Calculated properties

Formula, Space group, Case, Functional, Remark, Result, experiment
Sr₂Pb₃O₈, C2/m, -, MACE-MPA-0 (machine-learned potential), -, "GH 31.78 GPa; Young's modulus E in the Hill approximation 84.99 GPa; isotropic Poisson ratio (VRH) 0.337; speed of sound (longitudinal, polycrystalline) 4.310 km/s; transverse sound velocity vt of the polycrystalline aggregate 2.136 km/s; elastic Debye temperature θD 277.8 K", -
UIr2Ge2, I4/mmm, +3% biaxial strain in the (001) plane, optB86b-vdW, not the ground state, net magnetization 0.45 Bohr magnetons per atom, -
Zn₃Hg₄STe₆, R3m, -, PET-OMAD-S (machine-learned potential), -, compression modulus 45 GPa, -
BiScO₃, R3m, -, GGA-PBEsol, -, mean atomic volume 14.5 Å³ per atom, BiScO3 (C2): volume 13.73 Å³/atom (diffraction)